Computed values

We ran MS-PBEl on orthorhombic CeCuAl3 (Fmm2) and found that its V/N is 18.8 A^3/atom.
When CdMgS$_3$Zn (P6$_3$mc, no. 186) is calculated with r2SCAN-L (remark: doubtful: it includes the strain energy of another functional's geometry), the E$_{form}$ is -1.08 eV per atom.
When Al$_2$AsB$_2$P$_3$ (P3m1, no. 156) is calculated with BEEF-vdW, the lowest Γ-point phonon frequency excluding acoustic modes (imaginary reported as negative) is 64.36 cm^-1.
When CdHgS$_2$ (Cm, no. 8) is calculated with DFT-HSE06, the lowest Γ-point phonon frequency excluding acoustic modes (imaginary reported as negative) is 27.88 cm^-1.
When C$_3$CrSiTa (P3m1, no. 156) is calculated with HISS (remark: without LO-TO splitting), the top zone-centre optical mode is 757 cm^-1.
Measurements on MgO2Zn (alloy, P63mc) find a band gap of 4.5 eV (film). When MgO$_2$Zn (P$\bar{4}$m2, no. 115) (-4.5% biaxial strain in the (001) plane, other dimensions held) is calculated with DFT-HSE06, the calculated direct gap E$_g$,dir is 3.666 eV.
We ran DFT-HSE06 on K2TeBr4I2 (I4/m) (remark: without LO-TO splitting) and found that its top zone-centre optical mode is 177 cm^-1.
When MgRhZr$_2$ (P4mm, no. 99) (+0.5% uniaxial strain along [110]) is calculated with DFT-r2SCAN, the lowest Γ-point phonon frequency excluding acoustic modes (imaginary reported as negative) is 125.0 cm^-1.